Calculations on orthorhombic HfScW2Mo2 (Imm2, orthorhombic) with GGA-PBEsol yield a computed band gap of 0.00 eV.

Calculations on orthorhombic Au4Br3Cl (Imm2, orthorhombic) with HSE yield a computed band gap of 2.50 eV.

Calculations on the (100) surface of CrFeAs (P4/nmm) (5.4 Å film) with GGA-PBEsol (remark: doubtful) yield a computed band gap of 0.00 eV. In the lab, bulk CrFeAs (P-62m) shows a band gap of 0 eV (metallic, no gap).

Calculations on rhombohedral Ba2PCl (R-3m, rhombohedral) with HSE06@PBE yield a computed band gap of 1.93 eV.

With LDA, we obtain for a 2D slab of orthorhombic GeS (Pnma, orthorhombic) (3L) a computed band gap of 1.15 eV. When GeS (Pnma) is measured, the band gap is 1.6 eV (nanostructure, 60 layers, absorption edge).

With HSE06@PBE, we obtain for the (0 0 1) facet of orthorhombic SiGe (Pmma, orthorhombic) (H-passivated thin film, t = 11.0 Å) a computed band gap of 1.73 eV. In experiments on Si0.5Ge0.5 (alloy, amorphous), the optical gap is 1.45 eV (film, hydrogenated a-Si,Ge:H, about 50 at.% Ge, glow discharge, Tauc plot).

With GGA-PBEsol, we obtain for NbHfSe2Te2 (P2/m) a computed band gap of 0.00 eV.

With HSE, we obtain for the (11-20) facet of layered hexagonal AlN (5.0 Å thick layer) a computed band gap of 3.04 eV. Experiment gives bulk AlN (P63mc) a band gap of 6.1 eV (direct).

With PBE0@PBE, we obtain for the (001) surface of zabuyelite (Li2CO3) (C2/c) (11.5 Å film) a computed band gap of 7.52 eV. In experiments on bulk Li2CO3 (C2/c), the optical gap is 7.5 eV (roughly, between 7.1 and 7.6 eV by the onset's assumed shape, at 295 K, by reflection electron energy loss spectroscopy).

With HSE, we obtain for LiF a computed band gap of 11.56 eV. Measurements on it find a band gap of 13.6 eV (NaCl structure).

Calculations on the (0001) facet of D019 MgCd3 (P63/mmc, hexagonal) (7.6 Å thick layer) with r²SCAN yield a computed band gap of 0.00 eV. Measurements on bulk MgCd3 (DO_19, P63/mmc) find a band gap of 0 eV (a metal, no gap).

With HSE, we obtain for the (1 0 0) facet of monoclinic InAlO3 (C2/m, monoclinic) (12.8 Å thick layer) a computed band gap of 3.93 eV.